Computed values

With HSE, we obtain for orthorhombic P6Si2Sr5 (space group #55) a calculated smallest direct band-gap energy Eg,dir of 0.91 eV and a calculated fundamental gap including spin–orbit effects of 0.85 eV.
Calculations on norrishite (K0.5Li0.5MnSi2O6) with HSE yield a calculated smallest direct band-gap energy Eg,dir of 4.34 eV.
Calculations on HoCrO4Br (space group C2/m) with HSE (remark: 4f levels left out) yield a calculated smallest direct band-gap energy Eg,dir of 1.49 eV.
Calculations on monoclinic GdRbSe4Si (space group #4) with HSE yield a calculated smallest direct band-gap energy Eg,dir of 3.19 eV.
Calculations on orthorhombic CoCuN2Sr2 (space group #47) with HSE yield a calculated smallest direct band-gap energy Eg,dir of 0.89 eV.
With r²SCAN+rVV10, we obtain for monoclinic P2PoRb (space group #11) a calculated smallest direct band-gap energy Eg,dir of 1.37 eV and a calculated fundamental gap including spin–orbit effects of 0.77 eV.
With HSE, we obtain for NaTiIO6 (space group P-31c) a calculated smallest direct band-gap energy Eg,dir of 4.04 eV, a calculated fundamental gap including spin–orbit effects of 3.87 eV and a calculated direct band gap with SOC of 4.04 eV.
Calculations on orthorhombic AlPSe4 (space group #16) with r²SCAN+rVV10 yield a calculated smallest direct band-gap energy Eg,dir of 1.89 eV.
Measurements on CaFeOS (P63mc) find a band gap of 1.43 eV (polar hexagonal layered, CaZnOS type, powder, diffuse reflectance UV-visible spectroscopy). With GW (G0W0@r²SCAN), we obtain for hexagonal CaFeOS (space group #186) a calculated smallest direct band-gap energy Eg,dir of 1.50 eV, a calculated fundamental gap including spin–orbit effects of 1.42 eV, a VBM quasiparticle weight Z of 0.65 and a QP renormalization factor Z_CBM of 0.67.
Calculations on ScVCl6 (space group C2/c) with HSE yield a calculated smallest direct band-gap energy Eg,dir of 2.97 eV.
Calculations on rhombohedral BiFeO6SrTi (space group #146) with HSE yield a calculated smallest direct band-gap energy Eg,dir of 3.63 eV and a calculated fundamental gap including spin–orbit effects of 3.55 eV.
With HSE, we obtain for tetragonal FrMg4P3 (space group #123) a calculated smallest direct band-gap energy Eg,dir of 2.09 eV, a calculated fundamental gap including spin–orbit effects of 1.96 eV and a calculated direct band gap with SOC of 2.06 eV.
Calculations on trigonal KO8P2Te (space group #147) with HSE yield a calculated smallest direct band-gap energy Eg,dir of 2.88 eV and a calculated fundamental gap including spin–orbit effects of 1.14 eV.
Calculations on tetragonal AgAl2LiSe4 (space group #82) with HSE yield a calculated smallest direct band-gap energy Eg,dir of 3.18 eV and a calculated fundamental gap including spin–orbit effects of 3.12 eV.
With HSE, we obtain for RbNaPuCl6 (space group P-31c) a calculated smallest direct band-gap energy Eg,dir of 2.99 eV.
With HSE, we obtain for Cs2LiF3 (space group C2/m) a calculated smallest direct band-gap energy Eg,dir of 8.09 eV and a calculated fundamental gap including spin–orbit effects of 8.01 eV.
With HSE, we obtain for orthorhombic BaHfSe3 (space group #63) a calculated smallest direct band-gap energy Eg,dir of 1.15 eV, a calculated fundamental gap including spin–orbit effects of 0.93 eV and a calculated direct band gap with SOC of 0.99 eV.
Calculations on monoclinic F8InNp2 (space group #12) with r²SCAN+U yield a calculated smallest direct band-gap energy Eg,dir of 0.06 eV and a calculated fundamental gap including spin–orbit effects of 0.06 eV.
Calculations on tetragonal Ca2MnO6Ti (space group #87) with HSE yield a calculated smallest direct band-gap energy Eg,dir of 2.94 eV.
Calculations on rhombohedral Cs3Np3Se8Zr (space group #166) with HSE yield a calculated smallest direct band-gap energy Eg,dir of 1.26 eV.
Calculations on trigonal Br6NpSn (space group #163) with r²SCAN+U yield a calculated smallest direct band-gap energy Eg,dir of 1.28 eV and a calculated fundamental gap including spin–orbit effects of 0.99 eV.
Experimentally, AgO (P21/c) has a band gap of 0.7 eV (monoclinic). Calculations on monoclinic silver(II) oxide (space group #14) with GW (G0W0@HSE06) yield a calculated smallest direct band-gap energy Eg,dir of 1.24 eV, a VBM quasiparticle weight Z of 0.71, a QP renormalization factor Z_CBM of 0.73, a calculated fundamental gap including spin–orbit effects of 0.97 eV and a calculated direct band gap with SOC of 1.24 eV.
With HSE, we obtain for KNaPa2S5 (space group I4/mcm) a calculated smallest direct band-gap energy Eg,dir of 0.83 eV.
With HSE, we obtain for triclinic C10H13ClN4O3 (space group #2) a calculated smallest direct band-gap energy Eg,dir of 4.91 eV and a calculated fundamental gap including spin–orbit effects of 4.91 eV.
With HSE, we obtain for Rb3PdF5 (space group P4/mbm) a calculated smallest direct band-gap energy Eg,dir of 4.72 eV, a calculated fundamental gap including spin–orbit effects of 4.61 eV and a calculated direct band gap with SOC of 4.63 eV.
With r²SCAN+rVV10, we obtain for triclinic B8Br6P4 (space group #2) a calculated smallest direct band-gap energy Eg,dir of 3.60 eV.
Calculations on monoclinic Br6InTiV (space group #5) with HSE yield a calculated smallest direct band-gap energy Eg,dir of 2.00 eV.
With HSE, we obtain for monoclinic Be2MgO6Te (space group #15) a calculated smallest direct band-gap energy Eg,dir of 4.82 eV, a calculated fundamental gap including spin–orbit effects of 4.35 eV and a calculated direct band gap with SOC of 4.82 eV.
Calculations on rhombohedral O6Rb2SrTe2 (space group #166) with HSE yield a calculated smallest direct band-gap energy Eg,dir of 4.87 eV, a calculated fundamental gap including spin–orbit effects of 4.82 eV and a calculated direct band gap with SOC of 4.87 eV.
With HSE, we obtain for trigonal LaNbO6Ti (space group #163) a calculated smallest direct band-gap energy Eg,dir of 5.12 eV and a calculated fundamental gap including spin–orbit effects of 5.04 eV.
Calculations on CoPaI6 (space group P-31m) with HSE yield a calculated smallest direct band-gap energy Eg,dir of 1.60 eV and a calculated fundamental gap including spin–orbit effects of 1.44 eV.
Calculations on tetragonal AlCuHg2Se4 (space group #82) with HSE yield a calculated smallest direct band-gap energy Eg,dir of 0.88 eV, a calculated fundamental gap including spin–orbit effects of 0.79 eV and a calculated direct band gap with SOC of 0.79 eV.